Calculated properties

r²SCAN+rVV10 predicts that K2TeSe2 [Cmc21] has a modulus of rigidity (G) of 13 GPa and a Young's modulus of 32 GPa.
r²SCAN gives CrAgAl2 [Pmm2] a ρ of 5.75 g/cm³, an energy relative to competing phases of 57 meV/atom, an energy of cohesion of 3.49 eV/atom and a DOS at E_F of 0.31 per eV per atom.
r²SCAN predicts that WCu [P-3] has a magnetic moment of 0.00 μ_B/atom.
r²SCAN+DMFT at 600 K with a fixed double counting predicts that Hf2NbCrC4 [R-3m] (double counting: fixed, bands: r2scan, kelvin: 600) has a spectral weight on magnetic ions normalised to the total at the poorer edge of the DMFT energy gap, assigned 0 if there is no gap or a broad band sets it of 0.00 %.
r²SCAN predicts that Mn2IrPd4Zn5 [P4/mmm] has a ρ of 10.49 g/cm³, an energy relative to competing phases of 9 meV/atom, an energy of cohesion of 3.61 eV/atom and a DOS at E_F of 0.27 per eV per atom.
r²SCAN+U gives NiTcO3 [R-3] a compression modulus of 191 GPa.
r²SCAN+rVV10 gives K2Si2O5·3H2O [P1] (NM calculation) a theoretical min. direct gap of 5.27 eV.
r²SCAN predicts that KTiCd5 [P-1] has a formation enthalpy of -0.04 eV/atom.
GGA-PBEsol predicts that CoNi [P-3m1] has a V/N of 10.4 Å³/atom.
r²SCAN predicts that Ba5C2F2 [Cm] has a max. atomic moment of 0.17 μ_B, a J_s of 0.02 T and an abs(P(E_F)) of 67 %.
r²SCAN+U predicts that LaCrO3 [Pnma] has a formation enthalpy of -3.20 eV/atom. Experimentally, it has a formation enthalpy of -1536 kJ/mol (298.15 K, from solid-state cell emf measured at 875-1175 K).
r²SCAN+rVV10 gives AuSnF3 [P-1] a ρ of 7.82 g/cm³, an energy relative to competing phases of 59 meV/atom, an energy of cohesion of 4.04 eV/atom and a DOS at E_F of 0.06 per eV per atom.
r²SCAN gives Hf2Ti6MnB18 [R-3m] a V/N of 8.8 Å³/atom.
r²SCAN predicts that Na4(OCN)I3 [Pnma] has an energy relative to competing phases of 62 meV/atom.
r²SCAN gives WFeC [Pnma] (remark: the magnetic order is undecided) a magnetic moment of 0.00 μ_B/atom.
r²SCAN predicts that Sc4B3Bi [C2/m] has a V/N of 16.9 Å³/atom.